First-principles data

Compound & Symmetry & System & Method & Result & measured \\
\hline
sodium barium indium arsenide (NaBaInAs2) & C2/m, #12 & - & HSE & E_form -0.75 eV atom⁻¹ & - \\
NaHfSe2 & R-3m & - & r²SCAN+rVV10 & spectral width of the transparent region above the lowest plasmon frequency 0.61 eV; width of the energy window where the principal components of Re ε differ in sign 1.10 eV; C* value in CIELAB colour space 22; color coordinate L* 49; colour coordinate a* -5; CIE b* -21 & - \\
cesium strontium chloride (Cs2SrCl4) & I-42d, #122 & - & r²SCAN+rVV10 & E_form -2.54 eV atom⁻¹ & - \\
TaGaAl2 & I4/mmm & - & r²SCAN & electrical resistivity of a square nanowire 8 nm wide at 300 K (r2SCAN) 82.6 μΩ cm & - \\
ordered BaZr0.5Ti0.5O3 & Amm2, #38 & - & r²SCAN & magnetization M 0.00 μB/atom & - \\
rubidium rhodium hydride (Rb3RhH6) & Fm-3m, #225 & - & r²SCAN & magnetization M 0.00 μB/atom & - \\
sodium zinc gallium nitride (NaZnGaN2) & P3m1, #156 & temperature: 300 & Boltzmann equation in PET-MAD, on a structure that the potential relaxed and DFT didn't & coherence (tunnelling) conductivity normalised to total κL at 300 K (BTE, MLIP force constants) 2 %; fractional four-phonon scattering rate Γ4/Γ_tot of heat-carrying phonons at 300 K from the Boltzmann transport equation (BTE) using an ML interatomic potential 9 %; thermal-conductivity-weighted median phonon mean free path at 300 K from the BTE with a machine-learning interatomic potential 14.3 nm & - \\
silver copper sulfide & Cmcm, #63 & - & HSE & calculated Eg (direct) 1.03 eV & AgCuS (room-temperature orthorhombic (beta), Cmc21): band gap = 1.25 eV (powder, 300 K, diffuse reflectance) \\